DFT results

Lu4ReTe2 (I4/mcm, No. 140) by r²SCAN+rVV10 -> D_calc 10.04 g/cc, E_compound − E_competing phases -10 meV per atom, E_coh 5.33 eV atom⁻¹, electronic DOS g(EF) 0.42 per eV per atom
Zr2TiTe2 (I4/mmm, No. 139) by r²SCAN+D4 -> magnetic moment per atom 0.00 μ_B/atom
Li2PdGe2 (I41/amd) by r²SCAN -> average volume per atom 15.8 A^3/atom
Ba4Ti5P2O9 (P4/mmm) by r²SCAN, for the best-conducting or the mean polarisation (remark: above a zero of ε1 at 1.38 eV that is too damped to count) -> first plasmon energy Ep (best-conducting or mean polarisation) 12.55 eV
YNi4B4 (P42/nmc, No. 137) by r²SCAN -> D_calc 6.91 g/cc, E_compound − E_competing phases 51 meV per atom, E_coh 5.73 eV atom⁻¹, electronic DOS g(EF) 0.60 per eV per atom
PbP2N4 (Cm, No. 8) by r²SCAN+rVV10 -> average volume per atom 12.8 A^3/atom
lanthanum sulfide iodide (Pbca, No. 61) by r²SCAN+rVV10 -> D_calc 5.19 g/cc, E_compound − E_competing phases -17 meV per atom, E_coh 5.14 eV atom⁻¹ [observed: density = 5.18 g/cm³ (orthorhombic, X-ray density)]
3R-tungsten diselenide (R3m, No. 160) by r²SCAN+D4 -> magnetic moment per atom 0.00 μ_B/atom
LuIrSi (Pnma, No. 62) by r²SCAN+rVV10 -> average volume per atom 16.8 A^3/atom [observed: volume = 16.97 Å³/atom (diffraction)]
SbB3O6 (C2) by r²SCAN+rVV10 -> magnetic moment per atom 0.00 μ_B/atom
CsAgZnS2 (Cmme, No. 67) by Boltzmann equation in r²SCAN+rVV10 -> BTE-calculated mean phonon thermal conductivity κph at 300 K using the r²SCAN functional 1.32 W/m-K, worst-direction phonon thermal conductivity kph at 300 K (Boltzmann transport, r2SCAN) 0.79 W/m-K, wave-like tunneling fraction of the lattice thermal conductivity at 300 K from r2SCAN with van der Waals corrections 8 %, mean relative phonon linewidth at 300 K (dispersion-corrected r2SCAN) 2.3 %, κL anisotropy (max/min) at 300 K from the r²SCAN phonon BTE 2.51
TiVAl (I4mm), no spin by r²SCAN -> D_calc 4.57 g/cc, E_coh 4.50 eV atom⁻¹, electronic DOS g(EF) 1.51 per eV per atom
La5Ge3 (P63/mcm) by r²SCAN, from the Fermi surface -> average unscreened plasma frequency 1.72 eV
HfZrO2Se2 (R3, No. 146), gap: HSE06, wavelength: 589, thickness: 500 by HSE06 (with r²SCAN's spin-orbit coupling added) -> calculated fundamental gap including spin–orbit effects 2.94 eV, calculated offset of the smallest direct gap above the band gap in the presence of spin-orbit interaction 0.11 eV
WCoP (P4/nmm, No. 129) by r²SCAN -> average volume per atom 12.1 A^3/atom
Cs2TlIrBr6 (P63mc, No. 186) by HSE -> calculated Eg^dir 3.13 eV, calculated fundamental gap including spin–orbit effects 2.85 eV
Si2PF11 (P3m1, No. 156) by BSE on r²SCAN -> phosphorus K-edge XANES linear dichroic signal 1.905 Mb, E_CBM − E_peak for the first P K-edge XANES peak (BSE) 7.0 eV
In3Al3Si5O16 (P1) by r²SCANh -> formation energy from the elements -2.76 eV atom⁻¹
YTh (P4/mmm, No. 123) by linear response in PBEsol -> electron-phonon coupling constant λ 0.69
Sr3Hg6Cd5Te2 (R-3m), wavelength: 633, thickness: 10 by r²SCAN+rVV10, from the optical spectrum -> plasma frequency ωp of the free electrons 4.38 eV
chromium monosulfide (C2/c, No. 15) by r²SCAN -> maximum eigenvalue of the hole effective-mass tensor 2.39 m_0, energy separation between the highest and second-highest valence bands at the VBM k-point 0.36 eV, smallest vertical gap to the next band up among states near the conduction band edge 0.37 eV, minimum energy spacing between the highest and second-highest valence bands near the band edge 0.07 eV
Ba3Mn2Cd4Sb6 (P-3m1, No. 164) by r²SCAN+rVV10 -> energy separation between the highest and second-highest valence bands at the VBM k-point 0.00 eV, smallest vertical gap to the next band up among states near the conduction band edge 0.00 eV, minimum energy spacing between the highest and second-highest valence bands near the band edge 0.00 eV, magnitude of the exchange splitting of the conduction band edge 0.00 eV, abs(Ev↑ − Ev↓) 0.00 eV
CaTiOF4 (C2/c, No. 15) by r²SCAN -> calculated VBM–CBM gap 3.72 eV
hexagonal yttrium(III) hydroxide by r²SCAN -> formation energy from the elements -2.10 eV atom⁻¹ [observed: formation enthalpy = -1435 kJ/mol (298 K)]
PdCu3Be2 (P4/mmm, No. 123) by r²SCAN -> formation energy from the elements -0.20 eV atom⁻¹
L12 ZrIr3 by GGA-PBEsol -> phonon-limited electrical resistivity at 300 K in the lowest-resistivity direction 10.24 μΩ·cm, ρ_max/ρ_min over crystal directions 1.00, electron-phonon resistivity at 77 K in the Ziman approximation 1.60 μΩ·cm, phonon-limited temperature coefficient of resistivity α (300 K) 0.36 % per K, electron momentum relaxation time at 300 K (Drude model) 12.3 fs, unscreened plasma energy ħω_p calculated with the PBEsol functional 6.23 eV
lanthanum vanadate (P21/c, No. 14) by r²SCAN -> calculated VBM–CBM gap 3.94 eV [observed: band gap = 3.5 eV (monoclinic monazite, powder)]
BiCdSe2I (C2/m, No. 12) by r²SCAN+rVV10 -> D_calc 6.91 g/cc, E_compound − E_competing phases 3 meV per atom, E_coh 2.73 eV atom⁻¹
ZrNb3C4 (Pm-3m, No. 221) by r²SCAN -> D_calc 7.45 g/cc, E_compound − E_competing phases 24 meV per atom, E_coh 7.65 eV atom⁻¹, electronic DOS g(EF) 0.33 per eV per atom
CrP4 (C2/c) by r²SCAN -> formation energy from the elements -0.32 eV atom⁻¹
KGeSiH (C2/m, No. 12) by r²SCAN -> D_calc 2.81 g/cc, E_compound − E_competing phases 12 meV per atom, E_coh 3.11 eV atom⁻¹
Y2PdH2 (I4/mmm, No. 139) by r²SCAN -> D_calc 6.10 g/cc, E_coh 4.21 eV atom⁻¹, electronic DOS g(EF) 0.395 per eV per atom